We ran DFT-r2SCAN on MgGa2GeN4 (I-42m) and found that its lattice thermal conductivity along a at 300 K by the Boltzmann equation in r2SCAN is 89.09 W/(m K), its lattice thermal conductivity along b at 300 K by the Boltzmann equation in r2SCAN is 89.09 W/(m K), its lattice thermal conductivity along c at 300 K by the Boltzmann equation in r2SCAN is 89.47 W/(m K), its free path beyond which half of the heat is carried at 300 K by the Boltzmann equation in r2SCAN is 316.0 nm, its mean lattice thermal conductivity with one isotope of each element at 300 K by the Boltzmann equation in r2SCAN is 97.07 W/(m K) and its share of the heat-carrying phonons' scattering that is by four-phonon collisions at 300 K by the Boltzmann equation in r2SCAN is 2.3 %.

When delafossite AgScO2 (R-3m, No. 166) is calculated with DFT-r2SCAN, the lattice thermal conductivity along a at 300 K by the Boltzmann equation in r2SCAN is 21.11 W/(m K), the lattice thermal conductivity along b at 300 K by the Boltzmann equation in r2SCAN is 21.11 W/(m K), the lattice thermal conductivity along c at 300 K by the Boltzmann equation in r2SCAN is 29.36 W/(m K), the free path beyond which half of the heat is carried at 300 K by the Boltzmann equation in r2SCAN is 47.4 nm, the mean lattice thermal conductivity with one isotope of each element at 300 K by the Boltzmann equation in r2SCAN is 24.00 W/(m K) and the share of the heat-carrying phonons' scattering that is by four-phonon collisions at 300 K by the Boltzmann equation in r2SCAN is 15.7 %.

We ran r2SCAN+rVV10 on Cu2MgGeSe4 (I-42m) and found that its lattice thermal conductivity along a at 300 K by the Boltzmann equation in r2SCAN is 5.06 W/(m K), its lattice thermal conductivity along b at 300 K by the Boltzmann equation in r2SCAN is 5.06 W/(m K), its lattice thermal conductivity along c at 300 K by the Boltzmann equation in r2SCAN is 4.38 W/(m K), its free path beyond which half of the heat is carried at 300 K by the Boltzmann equation in r2SCAN is 116.5 nm, its mean lattice thermal conductivity with one isotope of each element at 300 K by the Boltzmann equation in r2SCAN is 4.90 W/(m K) and its share of the heat-carrying phonons' scattering that is by four-phonon collisions at 300 K by the Boltzmann equation in r2SCAN is 17.0 %.

When Ba2La2O5 (Cmce, No. 64) is calculated with DFT-r2SCAN, the lattice thermal conductivity along a at 300 K by the Boltzmann equation in r2SCAN is 1.94 W/(m K), the lattice thermal conductivity along b at 300 K by the Boltzmann equation in r2SCAN is 1.53 W/(m K), the lattice thermal conductivity along c at 300 K by the Boltzmann equation in r2SCAN is 1.82 W/(m K), the free path beyond which half of the heat is carried at 300 K by the Boltzmann equation in r2SCAN is 5.2 nm, the mean lattice thermal conductivity with one isotope of each element at 300 K by the Boltzmann equation in r2SCAN is 1.76 W/(m K) and the share of the heat-carrying phonons' scattering that is by four-phonon collisions at 300 K by the Boltzmann equation in r2SCAN is 11.8 %.

We ran DFT-r2SCAN on barium digermanate (BaGe2O5) (Cmce, No. 64) and found that its lattice thermal conductivity along a at 300 K by the Boltzmann equation in r2SCAN is 6.71 W/(m K), its lattice thermal conductivity along b at 300 K by the Boltzmann equation in r2SCAN is 5.24 W/(m K), its lattice thermal conductivity along c at 300 K by the Boltzmann equation in r2SCAN is 2.49 W/(m K), its free path beyond which half of the heat is carried at 300 K by the Boltzmann equation in r2SCAN is 39.3 nm, its mean lattice thermal conductivity with one isotope of each element at 300 K by the Boltzmann equation in r2SCAN is 4.85 W/(m K) and its share of the heat-carrying phonons' scattering that is by four-phonon collisions at 300 K by the Boltzmann equation in r2SCAN is 4.7 %.

When K2PtO2 (Immm, No. 71) is calculated with r2SCAN+rVV10, the lattice thermal conductivity along a at 300 K by the Boltzmann equation in r2SCAN is 34.38 W/(m K), the lattice thermal conductivity along b at 300 K by the Boltzmann equation in r2SCAN is 5.24 W/(m K), the lattice thermal conductivity along c at 300 K by the Boltzmann equation in r2SCAN is 4.18 W/(m K), the free path beyond which half of the heat is carried at 300 K by the Boltzmann equation in r2SCAN is 39.1 nm, the mean lattice thermal conductivity with one isotope of each element at 300 K by the Boltzmann equation in r2SCAN is 14.74 W/(m K) and the share of the heat-carrying phonons' scattering that is by four-phonon collisions at 300 K by the Boltzmann equation in r2SCAN is 12.0 %.

When Y2ScN3 (P-3m1, No. 164) is calculated with r2SCAN+rVV10, the lattice thermal conductivity along a at 300 K by the Boltzmann equation in r2SCAN is 13.63 W/(m K), the lattice thermal conductivity along b at 300 K by the Boltzmann equation in r2SCAN is 13.63 W/(m K), the lattice thermal conductivity along c at 300 K by the Boltzmann equation in r2SCAN is 12.79 W/(m K), the free path beyond which half of the heat is carried at 300 K by the Boltzmann equation in r2SCAN is 23.8 nm, the mean lattice thermal conductivity with one isotope of each element at 300 K by the Boltzmann equation in r2SCAN is 13.36 W/(m K) and the share of the heat-carrying phonons' scattering that is by four-phonon collisions at 300 K by the Boltzmann equation in r2SCAN is 8.0 %.

Experiment gives MgZn2Se3 (alloy, P63mc) a thermal conductivity of 2.287 W/(m K) (295 K, photopyroelectric calorimetry). When MgZn2Se3 (Cc, No. 9) is calculated with DFT-r2SCAN, the lattice thermal conductivity along a at 300 K by the Boltzmann equation in r2SCAN is 12.01 W/(m K), the lattice thermal conductivity along b at 300 K by the Boltzmann equation in r2SCAN is 10.71 W/(m K), the lattice thermal conductivity along c at 300 K by the Boltzmann equation in r2SCAN is 11.87 W/(m K), the free path beyond which half of the heat is carried at 300 K by the Boltzmann equation in r2SCAN is 153.1 nm, the mean lattice thermal conductivity with one isotope of each element at 300 K by the Boltzmann equation in r2SCAN is 11.89 W/(m K) and the share of the heat-carrying phonons' scattering that is by four-phonon collisions at 300 K by the Boltzmann equation in r2SCAN is 13.9 %.

We ran DFT-r2SCAN on Cd3BeS4 (I-42m, No. 121) and found that its lattice thermal conductivity along a at 300 K by the Boltzmann equation in r2SCAN is 6.66 W/(m K), its lattice thermal conductivity along b at 300 K by the Boltzmann equation in r2SCAN is 6.66 W/(m K), its lattice thermal conductivity along c at 300 K by the Boltzmann equation in r2SCAN is 5.92 W/(m K), its free path beyond which half of the heat is carried at 300 K by the Boltzmann equation in r2SCAN is 147.5 nm, its mean lattice thermal conductivity with one isotope of each element at 300 K by the Boltzmann equation in r2SCAN is 6.62 W/(m K) and its share of the heat-carrying phonons' scattering that is by four-phonon collisions at 300 K by the Boltzmann equation in r2SCAN is 15.0 %.

We ran DFT-r2SCAN on 2H delafossite YCuO2 and found that its lattice thermal conductivity along a at 300 K by the Boltzmann equation in r2SCAN is 19.79 W/(m K), its lattice thermal conductivity along b at 300 K by the Boltzmann equation in r2SCAN is 19.79 W/(m K), its lattice thermal conductivity along c at 300 K by the Boltzmann equation in r2SCAN is 27.86 W/(m K), its free path beyond which half of the heat is carried at 300 K by the Boltzmann equation in r2SCAN is 186.3 nm, its mean lattice thermal conductivity with one isotope of each element at 300 K by the Boltzmann equation in r2SCAN is 22.86 W/(m K) and its share of the heat-carrying phonons' scattering that is by four-phonon collisions at 300 K by the Boltzmann equation in r2SCAN is 14.0 %.

We ran DFT-r2SCAN on AlGeO3 (P-31m, No. 162) and found that its lattice thermal conductivity along a at 300 K by the Boltzmann equation in r2SCAN is 50.66 W/(m K), its lattice thermal conductivity along b at 300 K by the Boltzmann equation in r2SCAN is 50.66 W/(m K), its lattice thermal conductivity along c at 300 K by the Boltzmann equation in r2SCAN is 33.10 W/(m K), its free path beyond which half of the heat is carried at 300 K by the Boltzmann equation in r2SCAN is 208.8 nm, its mean lattice thermal conductivity with one isotope of each element at 300 K by the Boltzmann equation in r2SCAN is 46.49 W/(m K) and its share of the heat-carrying phonons' scattering that is by four-phonon collisions at 300 K by the Boltzmann equation in r2SCAN is 2.0 %.

When ordered InSb0.75As0.25 (P-43m, No. 215) is calculated with r2SCAN+rVV10 (remark: without scattering by electrons), the lattice thermal conductivity along a at 300 K by the Boltzmann equation in r2SCAN is 11.31 W/(m K), the lattice thermal conductivity along b at 300 K by the Boltzmann equation in r2SCAN is 11.31 W/(m K), the lattice thermal conductivity along c at 300 K by the Boltzmann equation in r2SCAN is 11.31 W/(m K), the mean lattice thermal conductivity with one isotope of each element at 300 K by the Boltzmann equation in r2SCAN is 11.34 W/(m K) and the lattice thermal conductivity in its best direction at 300 K by the Boltzmann equation in r2SCAN is 11.31 W/(m K).

We ran DFT-r2SCAN on La3BiS6 (R-3, No. 148) and found that its lattice thermal conductivity along a at 300 K by the Boltzmann equation in r2SCAN is 2.69 W/(m K), its lattice thermal conductivity along b at 300 K by the Boltzmann equation in r2SCAN is 2.69 W/(m K), its lattice thermal conductivity along c at 300 K by the Boltzmann equation in r2SCAN is 2.40 W/(m K), its free path beyond which half of the heat is carried at 300 K by the Boltzmann equation in r2SCAN is 73.2 nm, its mean lattice thermal conductivity with one isotope of each element at 300 K by the Boltzmann equation in r2SCAN is 2.59 W/(m K) and its share of the heat-carrying phonons' scattering that is by four-phonon collisions at 300 K by the Boltzmann equation in r2SCAN is 5.3 %.

We ran r2SCAN+rVV10 on BiGa2S4 (P4/nnc, No. 126) and found that its lattice thermal conductivity along a at 300 K by the Boltzmann equation in r2SCAN is 3.37 W/(m K), its lattice thermal conductivity along b at 300 K by the Boltzmann equation in r2SCAN is 3.37 W/(m K), its lattice thermal conductivity along c at 300 K by the Boltzmann equation in r2SCAN is 7.59 W/(m K), its free path beyond which half of the heat is carried at 300 K by the Boltzmann equation in r2SCAN is 61.9 nm, its mean lattice thermal conductivity with one isotope of each element at 300 K by the Boltzmann equation in r2SCAN is 4.90 W/(m K) and its share of the heat-carrying phonons' scattering that is by four-phonon collisions at 300 K by the Boltzmann equation in r2SCAN is 7.4 %.

When ordered Mg0.75Cd0.25S (P-43m, No. 215) is calculated with DFT-r2SCAN, the lattice thermal conductivity along a at 300 K by the Boltzmann equation in r2SCAN is 12.88 W/(m K), the lattice thermal conductivity along b at 300 K by the Boltzmann equation in r2SCAN is 12.88 W/(m K), the lattice thermal conductivity along c at 300 K by the Boltzmann equation in r2SCAN is 12.88 W/(m K), the free path beyond which half of the heat is carried at 300 K by the Boltzmann equation in r2SCAN is 94.1 nm, the mean lattice thermal conductivity with one isotope of each element at 300 K by the Boltzmann equation in r2SCAN is 13.31 W/(m K) and the share of the heat-carrying phonons' scattering that is by four-phonon collisions at 300 K by the Boltzmann equation in r2SCAN is 10.4 %.

Experimentally, CdIn2Te4 (I-4) has a thermal conductivity of 1.2 W/(m K) (300 K). When defect chalcopyrite cadmium indium telluride (I-4, No. 82) is calculated with r2SCAN+rVV10, the lattice thermal conductivity along a at 300 K by the Boltzmann equation in r2SCAN is 2.57 W/(m K), the lattice thermal conductivity along b at 300 K by the Boltzmann equation in r2SCAN is 2.57 W/(m K), the lattice thermal conductivity along c at 300 K by the Boltzmann equation in r2SCAN is 2.84 W/(m K), the free path beyond which half of the heat is carried at 300 K by the Boltzmann equation in r2SCAN is 54.7 nm, the mean lattice thermal conductivity with one isotope of each element at 300 K by the Boltzmann equation in r2SCAN is 2.69 W/(m K) and the share of the heat-carrying phonons' scattering that is by four-phonon collisions at 300 K by the Boltzmann equation in r2SCAN is 13.2 %.